- hexagonal InNb4C2O (#187), neutral Nb vacancy (6-fold site), 32-site supercell: r2SCAN meta-GGA (remark: doubtful: the average over energy may be far from the value at the Fermi level itself, and can even change the other way) mean density of states in a window of roughly ±0.4 eV centred on E_F 0.384 states/eV per atom
- Mo3Ge2Si4 (I4/mmm), (110) surface, 9.1 Å film: DFT (PBEsol) mean density of states in a window of roughly ±0.2 eV centred on E_F 0.499 states/eV per atom
- tetragonal GaZr4Si (#97), neutral interstitial Zr, 24-atom supercell, referenced to the pure elements: HSE06 hybrid DFT (remark: doubtful: it includes the strain energy of another functional's geometry) defect formation enthalpy ΔH_f 5.1 eV
- hexagonal MoTi2C2Si (#187), neutral Ti vacancy (3-fold site), 48-site supercell: DFT (PBEsol) mean density of states in a window of roughly ±0.4 eV centred on E_F 0.419 states/eV per atom
- TiHfTaSe6 (Cm): r²SCAN+D3(BJ)+SOC mean density of states in a window of roughly ±0.2 eV centred on E_F 0.397 states/eV per atom
- TaIrCo4 (F-43m), neutral Ir vacancy, 24-atom cell, from the pure elements: r2SCAN meta-GGA defect formation enthalpy ΔH_f 3.4 eV
- orthorhombic GaInAg2Sr (#44): rMS-RPBEl (remark: doubtful: it includes the strain energy of another functional's geometry) E_f -0.3 eV/atom
- Ti2RuAl3 (P63/mmc): DFT (PBEsol) K_0 148 GPa
- hexagonal GeS (#186), sheet, layer count 2: HSE06+BSE binding energy E_b of the lowest-energy direct exciton 0.519 eV, lowest optically allowed excitonic transition energy 1.971 eV
- monoclinic Mo5W7 (#12), (1 0 0)-oriented surface, 13.3 Å thick: HSE06 hybrid DFT workfunction 4.7 eV
- orthorhombic SnAuPd2Cu4 (#38): PET-MAD-S 1.6 (machine-learned potential) G_VRH 38.21 GPa, aggregate Young's modulus Y (VRH) 104.5 GPa, largest normal-mode wavenumber at the simulation cell's Brillouin-zone center 210.7 cm^-1, enthalpy of mixing ΔH_mix from the P-6m2 end members Cu6AuSn and Pd6AuSn -55.01 meV atom⁻¹, ν_H 0.367, longitudinal wave speed c_L in a polycrystal 4.004 km s⁻¹
- cubic BiNiSe (#198), (0 0 1)-oriented surface, 12.3 Å thick: HISS calculated electronic band gap 0.0 eV
- rhombohedral Ge6SnSe8 (#148): HSE06 hybrid DFT calculated electronic band gap 0.9 eV
- 2H-WSe2 (P63/mmc): DD-r²SCANH calculated largest eigenvalue gap in the neighborhood of the Fermi level 1.476 eV, calculated energy separation between the highest filled and lowest empty states 1.476 eV; vs observed: band gap = 1.35 eV (295 K, optical absorption and photoresponse)
- La3PdGa3Ge2 (P-62m): MACE-MPA-0 (machine-learned potential) volume per atom 23 Å3/atom
- cubic IrCrTi2 (#225), (1 1 0)-oriented surface, 4.3 Å thick: r²SCAN+rVV10 magnetization M 0.9 Bohr magnetons per atom
- hexagonal GaInS3 (#169), substitutional Hf impurity at the In site, substituted fraction x = 1/6: MACE-MPA-0 (machine-learned potential) substitutional energy -2.3 eV
- orthorhombic Ni5PtPd2 (#65): r2SCAN meta-GGA calculated electronic band gap 0.0 eV
- trigonal InGeTe3 (#162): SG4 electron effective mass m* 0.08 m0
- tetragonal HgLiFrSe2 (#119): DFT (PBEsol) C33 35.40 GPa, C44 14.54 GPa, ν_H 0.252, longitudinal wave speed c_L in a polycrystal 2.560 km s⁻¹, S-wave velocity of the polycrystalline material 1.474 km s⁻¹, θ_D from elastic constants 160.1 K
- orthorhombic ZnSiPAs (#24), substitutional Ge impurity at the As site, substituted fraction x = 1/8: HSE06 hybrid DFT calculated largest eigenvalue gap in the neighborhood of the Fermi level 0.941 eV, calculated energy separation between the highest filled and lowest empty states 0.000 eV, maximum local spin moment 0.215 μB
- monoclinic ZnAg8Au2 (#12), (1 1 0)-oriented surface, 7.8 Å thick: r²SCAN+SOC (remark: doubtful) mean density of states in a window of roughly ±0.2 eV centred on E_F 0.272 states/eV per atom
- tetragonal AgPtZr4 (#123): r2SCAN meta-GGA mean density of states in a window of roughly ±0.2 eV centred on E_F 0.509 states/eV per atom
- rhombohedral AgCo7Ta4 (#166), neutral Ta vacancy (next to 3 Ag, 9 Co and 4 Ta), 36-atom supercell, referenced to the pure elements: SevenNet-l3i5 (machine-learned potential) defect formation enthalpy ΔH_f 1.7 eV